First-principles data

compound & space group & case & theory & result & measured \\
\hline
CuPt$_{9}$CsSiAs$_{2}$ & Amm2, #38 & - & a learned potential, harmonic, on a structure that the potential relaxed and DFT didn't & lowest optical phonon at Γ (negative if imaginary) by a learned potential 34 cm⁻¹; highest phonon at Γ without the LO shift by a learned potential 387 cm⁻¹; lowest phonon among the waves that double the cell (negative if imaginary) by a learned potential 15 cm⁻¹; most imaginary phonon (negative, or 0 if there is none) by a learned potential 0 cm⁻¹; top of the phonon spectrum by a learned potential 387 cm⁻¹; mean phonon frequency by a learned potential 143 cm⁻¹ & - \\
Ta$_{2}$SnCoO$_{8}$ & Cmmm, #65 & - & a learned potential, harmonic, on a structure that the potential relaxed and DFT didn't & lowest optical phonon at Γ (negative if imaginary) by a learned potential 34 cm⁻¹; highest phonon at Γ without the LO shift by a learned potential 846 cm⁻¹; lowest phonon among the waves that double the cell (negative if imaginary) by a learned potential 38 cm⁻¹; most imaginary phonon (negative, or 0 if there is none) by a learned potential 0 cm⁻¹; top of the phonon spectrum by a learned potential 863 cm⁻¹; mean phonon frequency by a learned potential 376 cm⁻¹ & - \\
Sn$_{3}$Ag & Pm$\bar{3}$m, #221 & - & a learned potential, harmonic, on a structure that the potential relaxed and DFT didn't & lowest optical phonon at Γ (negative if imaginary) by a learned potential 33 cm⁻¹; highest phonon at Γ without the LO shift by a learned potential 107 cm⁻¹; lowest phonon among the waves that double the cell (negative if imaginary) by a learned potential -32 cm⁻¹; most imaginary phonon (negative, or 0 if there is none) by a learned potential -32 cm⁻¹; top of the phonon spectrum by a learned potential 131 cm⁻¹ & - \\
Zr$_{2}$N & P4$_{2}$/mnm, #136 & - & a learned potential, harmonic, on a structure that the potential relaxed and DFT didn't & lowest optical phonon at Γ (negative if imaginary) by a learned potential 58 cm⁻¹; highest phonon at Γ without the LO shift by a learned potential 559 cm⁻¹; lowest phonon among the waves that double the cell (negative if imaginary) by a learned potential 100 cm⁻¹; most imaginary phonon (negative, or 0 if there is none) by a learned potential 0 cm⁻¹; top of the phonon spectrum by a learned potential 559 cm⁻¹; mean phonon frequency by a learned potential 292 cm⁻¹ & - \\
AgCdBeInTe4 & I-4 & - & a learned potential, harmonic, on a structure that the potential relaxed and DFT didn't & lowest optical phonon at Γ (negative if imaginary) by a learned potential 42 cm⁻¹; highest phonon at Γ without the LO shift by a learned potential 456 cm⁻¹; lowest phonon among the waves that double the cell (negative if imaginary) by a learned potential 30 cm⁻¹; top of the phonon spectrum by a learned potential 463 cm⁻¹; mean phonon frequency by a learned potential 147 cm⁻¹; ratio of the lowest phonon gap's upper edge to its lower (1 if there is no gap) by a learned potential 2.27 & - \\
Mo$_{2}$ZrO$_{8}$ & P$\bar{3}$m1, #164 & - & a learned potential, harmonic, on a structure that the potential relaxed and DFT didn't & lowest optical phonon at Γ (negative if imaginary) by a learned potential 22 cm⁻¹; highest phonon at Γ without the LO shift by a learned potential 1022 cm⁻¹; lowest phonon among the waves that double the cell (negative if imaginary) by a learned potential -20 cm⁻¹; most imaginary phonon (negative, or 0 if there is none) by a learned potential -20 cm⁻¹; top of the phonon spectrum by a learned potential 1033 cm⁻¹ & - \\
Sc3S4 & C2/m & - & a learned potential, harmonic, on a structure that the potential relaxed and DFT didn't & lowest optical phonon at Γ (negative if imaginary) by a learned potential 148 cm⁻¹; highest phonon at Γ without the LO shift by a learned potential 357 cm⁻¹; lowest phonon among the waves that double the cell (negative if imaginary) by a learned potential 65 cm⁻¹; most imaginary phonon (negative, or 0 if there is none) by a learned potential 0 cm⁻¹; top of the phonon spectrum by a learned potential 367 cm⁻¹; mean phonon frequency by a learned potential 239 cm⁻¹ & - \\
Cd2GaAsS2 & Cmc21 & - & a learned potential, harmonic, on a structure that the potential relaxed and DFT didn't & lowest optical phonon at Γ (negative if imaginary) by a learned potential 37 cm⁻¹; highest phonon at Γ without the LO shift by a learned potential 341 cm⁻¹; lowest phonon among the waves that double the cell (negative if imaginary) by a learned potential 24 cm⁻¹; most imaginary phonon (negative, or 0 if there is none) by a learned potential 0 cm⁻¹; top of the phonon spectrum by a learned potential 346 cm⁻¹; mean phonon frequency by a learned potential 182 cm⁻¹ & - \\
Li2NiTiO4 & P2/m & - & a learned potential, harmonic, on a structure that the potential relaxed and DFT didn't & lowest optical phonon at Γ (negative if imaginary) by a learned potential 57 cm⁻¹; highest phonon at Γ without the LO shift by a learned potential 645 cm⁻¹; lowest phonon among the waves that double the cell (negative if imaginary) by a learned potential 49 cm⁻¹; most imaginary phonon (negative, or 0 if there is none) by a learned potential 0 cm⁻¹; top of the phonon spectrum by a learned potential 742 cm⁻¹; mean phonon frequency by a learned potential 372 cm⁻¹ & - \\
V$_{2}$SrO$_{4}$ & P2$_{1}$/c, #14 & element: Sr & a learned potential, harmonic, on a structure that the potential relaxed and DFT didn't & lowest optical phonon at Γ (negative if imaginary) by a learned potential 98 cm⁻¹; highest phonon at Γ without the LO shift by a learned potential 652 cm⁻¹; lowest phonon among the waves that double the cell (negative if imaginary) by a learned potential 64 cm⁻¹; most imaginary phonon (negative, or 0 if there is none) by a learned potential 0 cm⁻¹; top of the phonon spectrum by a learned potential 652 cm⁻¹; mean phonon frequency by a learned potential 357 cm⁻¹ & - \\
OsB & P-6m2 & - & a learned potential, harmonic, on a structure that the potential relaxed and DFT didn't & lowest optical phonon at Γ (negative if imaginary) by a learned potential 578 cm⁻¹; highest phonon at Γ without the LO shift by a learned potential 582 cm⁻¹; lowest phonon among the waves that double the cell (negative if imaginary) by a learned potential 128 cm⁻¹; most imaginary phonon (negative, or 0 if there is none) by a learned potential 0 cm⁻¹; top of the phonon spectrum by a learned potential 758 cm⁻¹; mean phonon frequency by a learned potential 392 cm⁻¹ & - \\
Cu2BeO3 & Pmmn & - & a learned potential, harmonic, on a structure that the potential relaxed and DFT didn't & lowest optical phonon at Γ (negative if imaginary) by a learned potential -327 cm⁻¹; highest phonon at Γ without the LO shift by a learned potential 922 cm⁻¹; lowest phonon among the waves that double the cell (negative if imaginary) by a learned potential -326 cm⁻¹; most imaginary phonon (negative, or 0 if there is none) by a learned potential -327 cm⁻¹; top of the phonon spectrum by a learned potential 922 cm⁻¹ & - \\
LaGeTaO$_{6}$ & P312, #149 & - & a learned potential, harmonic, on a structure that the potential relaxed and DFT didn't & lowest optical phonon at Γ (negative if imaginary) by a learned potential 92 cm⁻¹; highest phonon at Γ without the LO shift by a learned potential 776 cm⁻¹; lowest phonon among the waves that double the cell (negative if imaginary) by a learned potential 9 cm⁻¹; most imaginary phonon (negative, or 0 if there is none) by a learned potential 0 cm⁻¹; top of the phonon spectrum by a learned potential 781 cm⁻¹; mean phonon frequency by a learned potential 372 cm⁻¹ & - \\
α-PbO2-type MgF$_{2}$ & - & - & a learned potential, harmonic, on a structure that the potential relaxed and DFT didn't & lowest optical phonon at Γ (negative if imaginary) by a learned potential 151 cm⁻¹; highest phonon at Γ without the LO shift by a learned potential 538 cm⁻¹; lowest phonon among the waves that double the cell (negative if imaginary) by a learned potential 122 cm⁻¹; most imaginary phonon (negative, or 0 if there is none) by a learned potential 0 cm⁻¹; top of the phonon spectrum by a learned potential 640 cm⁻¹; mean phonon frequency by a learned potential 335 cm⁻¹ & MgF2 (rutile, P42/mnm): highest zone-centre phonon = 511.2 cm⁻¹ (single crystal, 300 K, Raman spectroscopy) \\
Al$_{3}$Zr$_{5}$ & P$\bar{3}$m1, #164 & - & a learned potential, harmonic, on a structure that the potential relaxed and DFT didn't & lowest optical phonon at Γ (negative if imaginary) by a learned potential 71 cm⁻¹; highest phonon at Γ without the LO shift by a learned potential 309 cm⁻¹; lowest phonon among the waves that double the cell (negative if imaginary) by a learned potential 52 cm⁻¹; most imaginary phonon (negative, or 0 if there is none) by a learned potential 0 cm⁻¹; top of the phonon spectrum by a learned potential 311 cm⁻¹; mean phonon frequency by a learned potential 189 cm⁻¹ & - \\
NbTiLiO$_{5}$ & I4/m, #87 & - & a learned potential, harmonic, on a structure that the potential relaxed and DFT didn't & lowest optical phonon at Γ (negative if imaginary) by a learned potential -257 cm⁻¹; highest phonon at Γ without the LO shift by a learned potential 1084 cm⁻¹; lowest phonon among the waves that double the cell (negative if imaginary) by a learned potential -257 cm⁻¹; most imaginary phonon (negative, or 0 if there is none) by a learned potential -257 cm⁻¹; top of the phonon spectrum by a learned potential 1084 cm⁻¹ & - \\
InSi$_{2}$P & Pmn2$_{1}$, #31 & - & a learned potential, harmonic, on a structure that the potential relaxed and DFT didn't & lowest optical phonon at Γ (negative if imaginary) by a learned potential 63 cm⁻¹; highest phonon at Γ without the LO shift by a learned potential 507 cm⁻¹; lowest phonon among the waves that double the cell (negative if imaginary) by a learned potential 51 cm⁻¹; most imaginary phonon (negative, or 0 if there is none) by a learned potential 0 cm⁻¹; top of the phonon spectrum by a learned potential 508 cm⁻¹; mean phonon frequency by a learned potential 276 cm⁻¹ & - \\
WTiO$_{5}$ & P4/n, #85 & - & a learned potential, harmonic, on a structure that the potential relaxed and DFT didn't & lowest optical phonon at Γ (negative if imaginary) by a learned potential 67 cm⁻¹; highest phonon at Γ without the LO shift by a learned potential 1006 cm⁻¹; lowest phonon among the waves that double the cell (negative if imaginary) by a learned potential 52 cm⁻¹; most imaginary phonon (negative, or 0 if there is none) by a learned potential 0 cm⁻¹; top of the phonon spectrum by a learned potential 1049 cm⁻¹; mean phonon frequency by a learned potential 394 cm⁻¹ & - \\
Sc3TiB8 & P6/mmm & element: Ti & a learned potential, harmonic, on a structure that the potential relaxed and DFT didn't & lowest optical phonon at Γ (negative if imaginary) by a learned potential 281 cm⁻¹; highest phonon at Γ without the LO shift by a learned potential 856 cm⁻¹; lowest phonon among the waves that double the cell (negative if imaginary) by a learned potential 208 cm⁻¹; most imaginary phonon (negative, or 0 if there is none) by a learned potential 0 cm⁻¹; top of the phonon spectrum by a learned potential 868 cm⁻¹; mean phonon frequency by a learned potential 511 cm⁻¹ & - \\
Mo$_{3}$Ta$_{2}$O$_{14}$ & Pmn2$_{1}$, #31 & - & a learned potential, harmonic, on a structure that the potential relaxed and DFT didn't & lowest optical phonon at Γ (negative if imaginary) by a learned potential 24 cm⁻¹; highest phonon at Γ without the LO shift by a learned potential 996 cm⁻¹; lowest phonon among the waves that double the cell (negative if imaginary) by a learned potential -68 cm⁻¹; most imaginary phonon (negative, or 0 if there is none) by a learned potential -68 cm⁻¹; top of the phonon spectrum by a learned potential 1054 cm⁻¹ & - \\
Al$_{8}$NiGe & P4/mmm, #123 & - & a learned potential, harmonic, on a structure that the potential relaxed and DFT didn't & lowest optical phonon at Γ (negative if imaginary) by a learned potential 30 cm⁻¹; highest phonon at Γ without the LO shift by a learned potential 334 cm⁻¹; lowest phonon among the waves that double the cell (negative if imaginary) by a learned potential 19 cm⁻¹; most imaginary phonon (negative, or 0 if there is none) by a learned potential 0 cm⁻¹; top of the phonon spectrum by a learned potential 342 cm⁻¹; mean phonon frequency by a learned potential 197 cm⁻¹ & - \\
RhLi$_{4}$B & Immm, #71 & - & a learned potential, harmonic, on a structure that the potential relaxed and DFT didn't & lowest optical phonon at Γ (negative if imaginary) by a learned potential -82 cm⁻¹; highest phonon at Γ without the LO shift by a learned potential 539 cm⁻¹; lowest phonon among the waves that double the cell (negative if imaginary) by a learned potential -141 cm⁻¹; most imaginary phonon (negative, or 0 if there is none) by a learned potential -141 cm⁻¹; top of the phonon spectrum by a learned potential 766 cm⁻¹ & - \\
BiAsO$_{3}$ & Pna2$_{1}$, #33 & - & a learned potential, harmonic, on a structure that the potential relaxed and DFT didn't & lowest optical phonon at Γ (negative if imaginary) by a learned potential 27 cm⁻¹; highest phonon at Γ without the LO shift by a learned potential 760 cm⁻¹; lowest phonon among the waves that double the cell (negative if imaginary) by a learned potential 18 cm⁻¹; most imaginary phonon (negative, or 0 if there is none) by a learned potential 0 cm⁻¹; top of the phonon spectrum by a learned potential 783 cm⁻¹; mean phonon frequency by a learned potential 323 cm⁻¹ & - \\
BeZnCuAg$_{3}$Si$_{2}$Se$_{7}$S & P1, #1 & - & a learned potential, harmonic, on a structure that the potential relaxed and DFT didn't & lowest optical phonon at Γ (negative if imaginary) by a learned potential 29 cm⁻¹; highest phonon at Γ without the LO shift by a learned potential 501 cm⁻¹; lowest phonon among the waves that double the cell (negative if imaginary) by a learned potential 23 cm⁻¹; most imaginary phonon (negative, or 0 if there is none) by a learned potential 0 cm⁻¹; top of the phonon spectrum by a learned potential 517 cm⁻¹; mean phonon frequency by a learned potential 194 cm⁻¹ & - \\